Experiment gives NiCO3 (R-3c) an ordered moment of 1.9 μB (for Ni, at 4.5 K, by neutron diffraction, on a powder). At the DFT (PBEsol) level, NiCO3 (space group R-3c) (spins alternating (0001) planes) shows a largest spin moment on one atom of 1.527 μB.
According to hybrid DFT (HSE06), CdMnTe2 (space group Cm) has a largest spin moment on one atom of 4.424 μB.
According to PBE+U, Co7CdO8 (space group No. 8) has a largest spin moment on one atom of 2.650 μB.
According to DFT (r2SCAN), W2MnNaO8 (space group No. 13) has a largest spin moment on one atom of 3.730 μB.
At the PBE0 level, FeCaOS (space group No. 36) (under 2 GPa) shows a largest spin moment on one atom of 3.420 μB.
In experiments on unstrained SnCe2S5 (Pbam), the ordered moment is 1.15 μB (for Ce, in the basal plane, 1.8 K, SQUID magnetometry). According to DFT (LDA), SnCe2S5 (space group No. 55) (under biaxial strain of +1% in the (100) plane) has a largest spin moment on one atom of 0.615 μB, an energy relative to the unstrained cell of 1.813 meV/atom and a mean in-plane stress, positive in tension of 1.592 GPa.
According to DFT (r2SCAN), CsVAs2Te7 (space group C2) has a largest spin moment on one atom of 1.885 μB.
Experiment gives NiK2F4 (I4/mmm) an ordered moment of 2 μB (NiK2F4 type, for Ni). At the LAK level, layered perovskite NiK2F4 shows a largest spin moment on one atom of 1.732 μB.
According to mBJ, MnRb2Te2 (space group No. 72) has a largest spin moment on one atom of 4.321 μB.
At the DFT (r2SCAN) level, NdGeSi (space group No. 74) ((001) biaxial strain, ε∥ = -4.5%, ε⊥ = 0) shows a largest spin moment on one atom of 2.838 μB.
Experiment gives Ni2SiO4 (Pnma) an ordered moment of 2.08 μB (for Ni, 2 K, neutron powder diffraction). According to DFT (PBEsol), Ni2SiO4 spinel (moments aligned ferromagnetically) has a largest spin moment on one atom of 1.591 μB.
According to DFT (r2SCAN), a 2D sheet of FeMnBr4 (+2% in-plane uniaxial strain perpendicular to the shortest lattice vector) has a largest spin moment on one atom of 4.472 μB.
At the PBE+U level, ZrNi3K2F12 (space group No. 166) shows a largest spin moment on one atom of 1.840 μB.
According to PBE+U, Ca3FeGaO6 (space group R-3c) has a largest spin moment on one atom of 4.220 μB.
In the lab, unstrained BaFe2P2O8 (R-3) shows an ordered moment of 5 μB (for Fe, powder neutron diffraction). According to revTPSS, BaFe2P2O8 (space group P-1) (+2.4% uniaxial strain along [010]) has a largest spin moment on one atom of 3.572 μB.
In experiments on CrLuO3 (Pnma), the ordered moment is 2.51 μB (for Cr, 4.2 K). According to AM05, perovskite CrLuO3 (remark: not the ground state) has a largest spin moment on one atom of 2.676 μB.
At the HSEsol level, a 2D sheet of TiMnCl6 (biaxial in-plane strain ε = +2.4%) shows a largest spin moment on one atom of 4.532 μB.
According to DFT (PBEsol), Sc3PrB4O12 (space group No. 155) has a largest spin moment on one atom of 1.896 μB.
According to DFT (PBE), In4VLa3 (space group No. 63) has a largest spin moment on one atom of 2.660 μB.
At the DFT (PBE) level, Pd3Cr2Na (space group No. 74) shows a largest spin moment on one atom of 3.430 μB.
According to PW91, LiSbCr4O8 (space group No. 44) has a largest spin moment on one atom of 2.686 μB.
At the DFT (r2SCAN) level, Mn4Ni3CaO12 (space group No. 204) shows a largest spin moment on one atom of 2.780 μB.
At the DFT (PBEsol) level, MoV2WO10 (space group No. 81) (ε_[100] = -1%, uniaxial) shows a largest spin moment on one atom of 0.547 μB, an energy relative to the unstrained cell of 0.517 meV/atom and a uniaxial stress, positive in tension of -0.942 GPa.
According to DFT (r2SCAN), Mn4Fe3PbO12 (space group No. 148) has a largest spin moment on one atom of 4.030 μB.